DFT results

HSE06 hybrid DFT run on trigonal Zr3C2 (P-3m1) finished: formation energy = -0.87 eV atom⁻¹
DFT (PBEsol) run on monoclinic Ca3Sn2PbTe6 (C2/m), -0.5% (001) biaxial strain finished: total energy per atom referenced to zero strain = 0.439 meV atom⁻¹, half-trace of the in-plane stress tensor (compression negative) = -0.447 GPa
HSE06 hybrid DFT run on hexagonal Zr2Zn2GaGe (P-6m2) finished: bulk modulus B = 120 GPa
r2SCAN meta-GGA run on NbN (I41md), +1.2% biaxial strain in the (001) plane finished: volume = 11.1 A^3/atom; vs observed: unstrained NbN (Fm-3m): volume = 10.57 Å³/atom (diffraction)
MS2 run on tetragonal MgPt6Ga (P4/mmm) finished: volume = 14.7 A^3/atom
HSE06 hybrid DFT run on monoclinic ordered AgGaTe0.5Se1.5 (C2) finished: avg. NN distance at the Ga site (4 neighbors) = 2.480 Å
DFT-LDA run on rhombohedral LiScPb2O6 (R3) (remark: doubtful) finished: mean high-frequency relative permittivity = 5.992, long-wavelength refractive index n∞ averaged over polarisation directions = 2.448
N12 run on BaSiF6 (Fm-3m) finished: CBM effective mass = 0.64 m0
r2SCAN meta-GGA run on monoclinic Ti5Te (C2/m) finished: DOS near EF (about ±0.2 eV) = 0.958 states/eV per atom
r2SCAN+D4 run on AsSCl (P21/m) finished: formation energy = -0.45 eV atom⁻¹
optPBE-vdW run on tetragonal Cu3Sc3SiSe8 (P-4) finished: formation energy = -0.87 eV atom⁻¹
HSE06 hybrid DFT run on rhombohedral SrSnF6 (R-3m) (remark: without LO-TO splitting) finished: highest phonon wavenumber at q = 0 (without LO–TO splitting) = 602 cm^-1
PET-OMat-S (machine-learned potential) run on Sr2HfO4 (Pbam) finished: min. optical phonon freq. at Γ (imag. as negative) = 51.71 cm^-1
r2SCAN+rVV10 run on HfTi4Se10 (P-3m1) finished: formation energy = -1.34 eV atom⁻¹
MACE-MPA-0+D3(BJ) (machine-learned potential) run on monoclinic ScAl3GeO8 (Cm) finished: volume = 10.8 A^3/atom
DD-r2SCANH run on rhombohedral K2InBiCl6 (R3), +2.25% [11-20]/[0001] shear strain finished: theoretical energy band gap = 4.15 eV
HSE06 hybrid DFT run on monoclinic Ca2MgB2O6 (C2/m) finished: theoretical Eg^dir = 6.341 eV
rSCAN run on orthorhombic In2AlP3 (C2221) (remark: doubtful: it includes the strain energy of another functional's geometry) finished: formation energy = -0.50 eV atom⁻¹
PET-OMAD-S (machine-learned potential) run on hexagonal Zr3Pt2RhZn3 (P-62m) finished: formation energy = -0.78 eV atom⁻¹
r2SCAN+D3(BJ) run on trigonal BAl3P3As (P3m1) finished: min. optical phonon freq. at Γ (imag. as negative) = 73.64 cm^-1
DFT (PBEsol) run on tetragonal WFe2Ni (P4/mmm), 5 GPa finished: volume = 11.1 A^3/atom
PET-MAD-S 1.6 (machine-learned potential) run on tetragonal GaAl2PAs2 (I-4m2) finished: formation energy = -0.59 eV atom⁻¹
SevenNet-l3i5+D3(BJ) (machine-learned potential) run on monoclinic KRbPdO2 (C2/m) finished: enthalpy of mixing ΔH_mix from the Immm end members Rb2PdO2 and K2PdO2 = 5.990 meV atom⁻¹
SevenNet-l3i5 (machine-learned potential) run on tetragonal Pt2Pd3 (I4/mmm), +0.5% (110) biaxial strain finished: volume = 15.5 A^3/atom
DFT (PBEsol) run on orthorhombic Ag3PS4 (Pmn21), (100)-plane biaxial strain: +1%, cell clamped out of plane (remark: without LO-TO splitting) finished: highest phonon wavenumber at q = 0 (without LO–TO splitting) = 511 cm^-1
GFN1-xTB (tight binding) run on Ga3BP4 (Amm2) finished: min. optical phonon freq. at Γ (imag. as negative) = 70.21 cm^-1
DFT-LDA run on rhombohedral ordered Mg0.5Cd0.5O (R3m) (remark: without LO-TO splitting) finished: highest phonon wavenumber at q = 0 (without LO–TO splitting) = 573 cm^-1
HISS run on tetragonal CuGa2AsS2 (I-4m2), +2% uniaxial strain parallel to [100] finished: theoretical energy band gap = 1.57 eV
r2SCAN meta-GGA run on trigonal BaCa2As2 (P-3m1) finished: bulk modulus B = 39 GPa
DFT (PBEsol) run on TiRuAl2 (P4/mmm) finished: C13 = 115.2 GPa, C33 = 188.4 GPa, C44 = 110.6 GPa, νH = 0.260, longitudinal sound velocity vl (polycrystalline) = 6.774 km/s, transverse acoustic velocity vT in polycrystalline form = 3.859 km/s
HSE06 hybrid DFT run on cubic LiRu2Si (Fm-3m), lattice parameters set to LiCo2Si values finished: theoretical energy band gap = 0.00 eV
r2SCAN+rVV10 run on tetragonal TiRu5Si4 (P4/mmm) (remark: doubtful: it includes the strain energy of another functional's geometry) finished: formation energy = -0.70 eV atom⁻¹